DFT results

HSEsol predicts that LaTaO₄ (lanthanum tantalate) (space group P2₁) has an average volume per atom of 13.4 A^3/atom. Experiment gives LaTaO4 (Cmc21) a volume of 13.63 Å³/atom (diffraction).
PBEsol gives epsilon-bismuth oxide an average volume per atom of 17.6 A^3/atom. Measurements on it find a volume of 17.62 Å³/atom (293 K, diffraction).
r2SCAN predicts that Mo₃Ge₂Si₄ (space group I4/mmm) has an average volume per atom of 13.9 A^3/atom.
r2SCAN predicts that LiTi₁₆Ta₅C₁₄O₉ (space group P31m) has an average volume per atom of 11.0 A^3/atom.
r2SCAN+U gives KMoO(PO₄)Cl (space group P4/nmm) an average volume per atom of 17.0 A^3/atom.
r2SCAN predicts that Ag₇Nb₈O₂₄ (space group Pm) has an average volume per atom of 12.4 A^3/atom.
r2SCAN gives Ti7MoN8 (space group Cmmm) an average volume per atom of 9.6 A^3/atom.
r2SCAN gives Ca₆Mg₁₆Zn₇ (space group Fm3̄m) an average volume per atom of 22.7 A^3/atom.
HSE06 gives Zn₅Al₁₈O₃₂ (space group R3m) an average volume per atom of 9.3 A^3/atom.
HSE06 gives Ag24(AsO4)7(PO4) (space group P-4) an average volume per atom of 15.5 A^3/atom.
r2SCAN+rVV10 gives PbSn₆GeTe₈ (space group Fm3̄m) an average volume per atom of 31.3 A^3/atom.
r2SCAN gives Ba₄CuNiTi₂O₁₂ (space group Cm) an average volume per atom of 13.0 A^3/atom.
r2SCAN+rVV10 gives ordered ZnSe₀.₁₂₅S₀.₈₇₅ (space group Pmn2₁) an average volume per atom of 19.7 A^3/atom.
r2SCAN+rVV10 gives MgZn₈As₂Se₄S₂ (space group Imm2) an average volume per atom of 21.4 A^3/atom.
r2SCAN gives PbTcO₃ (space group Cmc2₁) an average volume per atom of 13.8 A^3/atom.
HSE06 gives BiSbF₇ (space group P1) an average volume per atom of 19.4 A^3/atom.
r2SCAN+D4 gives NiTeSe (space group Pmn21) an average volume per atom of 20.7 A^3/atom.
r2SCAN predicts that Sc₃Sb₂Se (space group Immm) has an average volume per atom of 23.8 A^3/atom.
r2SCAN predicts that Rh₂AlB₂ (space group Cmmm) has an average volume per atom of 10.6 A^3/atom.
r2SCAN+rVV10 gives BaAc₉ON₈H (space group P4/mmm) an average volume per atom of 20.8 A^3/atom.
r2SCAN gives HoPaO4 (space group I41/amd) an average volume per atom of 12.7 A^3/atom.
r2SCAN gives spinel ZnCo₂S₄ an average volume per atom of 15.7 A^3/atom.
PBE0 gives chalcopyrite silver gallium sulfide an average volume per atom of 21.7 A^3/atom. Experimentally, it has a volume of 21.15 Å³/atom (diffraction).
r2SCAN gives Y5Rh3 (space group P4/mmm) an average volume per atom of 24.1 A^3/atom.
HSE06 predicts that ZnBeO₂ (space group I4̄2d) has an average volume per atom of 9.0 A^3/atom.
r2SCAN gives Ti₂V₅W₅Cd₆ (space group Pmma) an average volume per atom of 17.0 A^3/atom.
r2SCAN predicts that Ca₂Cu₂Ga (space group Immm) has an average volume per atom of 20.5 A^3/atom.
r2SCAN+rVV10 predicts that LiCa₂IBr₂ClF (space group P2₁/m) has an average volume per atom of 25.2 A^3/atom.
r2SCAN gives CoNi (space group R-3m) an average volume per atom of 10.6 A^3/atom.
r2SCAN predicts that Pd₃Cu (space group Cmmm) has an average volume per atom of 14.2 A^3/atom.
r2SCAN gives CaPdAl₆ (space group P4/mmm) an average volume per atom of 19.3 A^3/atom.
r2SCAN gives LaNb2C3 (space group Immm) an average volume per atom of 14.6 A^3/atom.